baddeleyite-type TaNO, Ge substitutional on N (GeN), 1 out of 8 by GGA-PBE → unit-cell edge length a 5.100 angstrom, unit cell dimension b 5.224 angstrom, c lattice constant 5.421 angstrom, ⟨d⟩ from the doped site to its 4 NNs 2.336 angstrom, lattice volume change on a per-atom basis 7.028 %
FeI2 [P-3m1], neutral I vacancy, 24-atom cell, I-rich by r2SCAN+rVV10 (remark: doubtful: it includes the strain energy of another functional's geometry) → formation enthalpy 1.58 eV
Be3Zn3S4Se2 [Cm], (010) surface, 5.6 Å film by GGA-PBE → ionization potential 6.20 eV
ordered ScIn0.5Ga0.5O3 [R3], Pb substitutional on Ga (PbGa), 1 out of 4 by HSE → calculated largest energy gap near the Fermi level 1.972 eV, calculated gap between the highest occupied and lowest unoccupied levels 1.082 eV, total spin moment per cell 1 μ_B, maximum atom-resolved spin moment 0.278 μ_B
Hf2Cd [I4/mmm] by LDA → DOS within ~0.2 eV of EF 0.712 states/eV per atom, mean Fermi speed 3.271 10⁵ m/s
gold (Au) [Fm-3m] by MACE-MPA-0 (machine-learned potential) → modulus of rigidity (Hill average) 19.48 GPa, polycrystalline Young's modulus (Hill) 55.75 GPa, stiffness matrix element C11 151.0 GPa, stiffness matrix element C12 127.2 GPa, stiffness matrix element C44 27.16 GPa [measured: shear modulus = 27.6 GPa, Young's modulus = 79 GPa (annealed), C11 = 196 GPa (single crystal), C12 = 162.8 GPa (A1, single crystal, 298 K, adiabatic), C44 = 42 GPa (fcc)]
L21 AlFe2Cr, (110) slab, film thickness 4.0 Å by GGA-PBEsol (remark: doubtful) → mean distance to the closest neighbouring atom 2.295 angstrom, slab thickness between the outermost nuclei 2.668 angstrom, min. internuclear distance 2.222 angstrom
Pd2CaGe2 [I4/mmm] by PET-OMAD-S (machine-learned potential) → mean atomic volume 18.4 Å^3/atom
Zn2RuLi [Fm-3m], neutral Zn vacancy (VZn), 32 atoms per supercell by GGA-PBEsol → DOS within ~0.4 eV of EF 0.562 states/eV per atom
GaAlInScO6 [R3] by MACE-MPA-0 (machine-learned potential) → bulk modulus K 183 GPa
Pb4InTe5 [I4/mmm], (110) slab, film thickness 9.6 Å by r²SCAN → work function φ 4.26 eV
stannic selenide (SnSe2) [P6222], (10-11) slab, film thickness 10.1 Å by r2SCAN+D3(BJ) (remark: doubtful: the cells may differ in a second way, such as a distortion that only some of them made, so their differences needn't come from the stated change) → calculated E_gap 0.75 eV [measured: bulk SnSe2 (phase not stated): band gap = 1.0 eV (single crystal, indirect)]